compound & symmetry & system & method & result & experiment \\
\hline
Mg2HfZrN4 & P2/m & Ga substituting for Mg (site 1 of 2), 1 in 8 & r²SCAN & unit-cell parameter a 5.429 Å; lattice constant b 3.185 Å; cell length c 5.518 Å; average bond length at the dopant site (6 nearest neighbors) 2.211 Å; relative variation of the volume per atom -0.989 % & - \\
tetragonal AlPd$_{11}$Sn$_4$ & P4/mmm & pair in the middle configuration & r²SCAN & unit-cell parameter a 8.161 Å; cell length c 7.727 Å; minimum Al–Al separation 3.863 Å & - \\
W2Mo2SeTe7 & Cm & - & r²SCAN+rVV10 & unit-cell parameter a 28.90 Å; lattice constant b 3.514 Å; cell length c 6.088 Å; theoretical density 8.416 g/cm³; avg. NN distance r$_{NN}$ 2.679 Å; average distance d$_{avg}$ from Se to the 3 nearest atoms 2.558 Å & - \\
tetragonal NpOI & P4/nmm & - & rVV10 & unit-cell parameter a 4.064 Å; cell length c 9.076 Å & a = 4.051, c = 9.193 Å (diffraction) \\
rhombohedral Y$_4$Pd$_2$Ag & R$\bar{3}$m & $\mathrm{In_{Pd}}$, 1/8 substitution & r²SCAN & unit-cell parameter a 5.005 Å; cell length c 24.27 Å; average bond length at the dopant site (8 nearest neighbors) 3.200 Å; relative variation of the volume per atom 1.812 % & - \\
CdHg5Te6 & P1 & - & r²SCAN & unit-cell parameter a 4.648 Å; lattice constant b 8.053 Å; cell length c 12.29 Å & - \\
tetragonal MgYSn$_2$ & P4/mmm & $\mathrm{Ca_{Mg}}$, 1/8 substitution & r²SCAN & unit-cell parameter a 4.796 Å; cell length c 4.345 Å; average bond length at the dopant site (12 nearest neighbors) 3.363 Å; relative variation of the volume per atom 1.305 % & - \\
orthorhombic MgCdTe$_2$ & Pmc2$_1$ & $\mathrm{Se_{Te}}$ (site 1 of 2), dopant: Se, 6.25% & HSE & unit-cell parameter a 4.590 Å; lattice constant b 7.927 Å; cell length c 7.492 Å; average bond length at the dopant site (4 nearest neighbors) 2.656 Å; relative variation of the volume per atom -1.407 % & - \\
triclinic HgZnSe$_2$ & P1 & - & r²SCAN & unit-cell parameter a 4.157 Å; lattice constant b 7.227 Å; cell length c 7.291 Å & - \\
Cr4ZnGaS8 & I-4m2 & - & r²SCAN & unit-cell parameter a 7.078 Å; cell length c 10.01 Å & - \\
CaIn2TiO6 & R3 & Hg substituting for In (site 2 of 2), 1 in 14 & r²SCAN & unit-cell parameter a 5.453 Å; cell length c 14.59 Å; average bond length at the dopant site (6 nearest neighbors) 2.318 Å; relative variation of the volume per atom 0.588 % & - \\
CdSnGe2O7 & Imma & Si substituting for Ge (site 1 of 2), 1 in 8 & r²SCAN & unit-cell parameter a 6.669 Å; lattice constant b 6.998 Å; cell length c 9.870 Å; average bond length at the dopant site (6 nearest neighbors) 1.810 Å; relative variation of the volume per atom -0.951 % & - \\
hexagonal Sc$_3$Pd$_2$Zn$_3$ & P$\bar{6}$2m & - & r²SCAN & unit-cell parameter a 6.948 Å; cell length c 3.440 Å & - \\
trigonal HfV$_2$B$_6$ & P$\bar{3}$1m & $\mathrm{Ga_{B}}$, 1/18 substitution & r²SCAN & unit-cell parameter a 5.364 Å; cell length c 3.239 Å; average bond length at the dopant site (3 nearest neighbors) 1.972 Å; relative variation of the volume per atom 4.774 % & - \\
rhombohedral Y$_8$Bi$_3$SbTe$_4$ & R$\bar{3}$m & $\mathrm{Se_{Te}}$ (site 1 of 2), 1/8 substitution & r²SCAN & unit-cell parameter a 8.800 Å; cell length c 21.43 Å; average bond length at the dopant site (6 nearest neighbors) 3.041 Å; relative variation of the volume per atom -1.155 % & - \\
monoclinic Ta$_2$Nb$_2$CN$_3$ & Cm & $\mathrm{Bi_{Nb}}$ (next to 2 C and 4 N), dopant: Bi, 25% & GGA-PBEsol & unit-cell parameter a 12.27 Å; lattice constant b 3.051 Å; cell length c 5.288 Å; average bond length at the dopant site (6 nearest neighbors) 2.412 Å; relative variation of the volume per atom 6.019 % & - \\
tetragonal In$_4$Sb$_3$Se & I$\bar{4}$2m & $\mathrm{Bi_{Sb}}$ (site 2 of 2), 1/12 substitution & r²SCAN & unit-cell parameter a 6.584 Å; cell length c 13.03 Å; average bond length at the dopant site (4 nearest neighbors) 2.908 Å; relative variation of the volume per atom 0.573 % & - \\
monoclinic Ba$_3$In$_2$Ge$_4$ & C2/m & - & r²SCAN & unit-cell parameter a 13.40 Å; lattice constant b 4.449 Å; cell length c 9.478 Å & - \\
antiperovskite Sm$_3$AlC & - & $\mathrm{Sn_{Al}}$, 1/8 substitution & GGA-PBEsol & unit-cell parameter a 4.942 Å; average bond length at the dopant site (12 nearest neighbors) 3.497 Å; relative variation of the volume per atom 0.178 % & - \\
orthorhombic La$_2$Ni$_3$IrGe$_4$ & Cmm2 & $\mathrm{In_{Ge}}$ (next to 2 Ir and 2 Ni), 1/12 substitution & r²SCAN & unit-cell parameter a 6.026 Å; lattice constant b 6.036 Å; cell length c 9.808 Å; average bond length at the dopant site (4 nearest neighbors) 2.616 Å; relative variation of the volume per atom 1.285 % & - \\
Ta3ReSe8 & Imm2 & As substituting for Se (site 3 of 4), 12.5% As & r²SCAN+rVV10 & unit-cell parameter a 3.386 Å; lattice constant b 25.64 Å; cell length c 5.910 Å; average bond length at the dopant site (3 nearest neighbors) 2.559 Å; relative variation of the volume per atom -0.850 % & - \\
La$_2$IrGe & - & film with its surfaces parallel to the (100) planes, approximately 11 Å thick, indexed in the unit cell of the ordered structure & GGA-PBEsol & unit-cell parameter a 4.163 Å; lattice constant b 8.451 Å; avg. NN distance r$_{NN}$ 2.806 Å; out-of-plane distance between the outermost atoms 9.305 Å & - \\
tetragonal Ti$_4$MoC$_4$ & I4/m & - & r²SCAN & unit-cell parameter a 6.808 Å; cell length c 4.350 Å; theoretical density 5.527 g/cm³; avg. NN distance r$_{NN}$ 2.067 Å; average distance d$_{avg}$ from Ti to the 5 nearest atoms 2.150 Å & - \\
hexagonal Gd$_2$O$_3$ & P$\bar{3}$m1 & $\mathrm{H_{O}}$ (4-fold site), 1/18 substitution & GGA-PBEsol & unit-cell parameter a 3.699 Å; cell length c 5.844 Å; average bond length at the dopant site (4 nearest neighbors) 2.307 Å; relative variation of the volume per atom -0.015 % & - \\
CaRhAl5 & P4/mmm & Na substituting for Ca, 1 in 4 & r²SCAN & unit-cell parameter a 4.282 Å; cell length c 6.853 Å; average bond length at the dopant site (12 nearest neighbors) 2.977 Å; relative variation of the volume per atom -0.857 % & - \\
monoclinic Pb$_2$SO$_4$F$_2$ & C2/c & - & HSE & unit-cell parameter a 14.39 Å; lattice constant b 4.466 Å; cell length c 8.694 Å; theoretical density 6.838 g/cm³; avg. NN distance r$_{NN}$ 1.911 Å; β angle of the conventional unit cell 107.6 deg & a = 14.242 Å (single crystal, single-crystal X-ray diffraction, on the paper's own axes), density 6.96 g/cm³ (grandreefite, single crystal, calculated from X-ray cell) \\
A15 Mo3Sn & Pm-3n & Mn substituting for Sn, 1 in 8 & r²SCAN & unit-cell parameter a 5.077 Å; average bond length at the dopant site (12 nearest neighbors) 2.775 Å; relative variation of the volume per atom -0.966 % & - \\
NbIr & P4/mmm & Hf substituting for Nb, 1 in 16 & r²SCAN & unit-cell parameter a 2.874 Å; cell length c 3.857 Å; average bond length at the dopant site (12 nearest neighbors) 2.867 Å; relative variation of the volume per atom 0.571 % & - \\
hexagonal Y$_4$As$_3$Te & P6$_3$/mmc & - & r²SCAN & unit-cell parameter a 4.164 Å; cell length c 27.54 Å & - \\
triclinic In$_3$Ga$_4$Sb$_7$ & P1 & - & GGA-PBEsol & unit-cell parameter a 4.443 Å; lattice constant b 7.691 Å; cell length c 13.35 Å & - \\
Ba2EuNbO6 & I4/m & Mo substituting for Nb, 1 in 4 & GGA-PBEsol & unit-cell parameter a 5.946 Å; cell length c 8.561 Å; average bond length at the dopant site (6 nearest neighbors) 1.929 Å; relative variation of the volume per atom 0.098 % & - \\
monoclinic W$_5$Si$_3$ & C2/c & $\mathrm{Hf_{W}}$ (15-fold site), 1/20 substitution & r²SCAN & unit-cell parameter a 10.85 Å; lattice constant b 9.643 Å; cell length c 4.961 Å; average bond length at the dopant site (15 nearest neighbors) 2.911 Å; relative variation of the volume per atom 1.034 % & - \\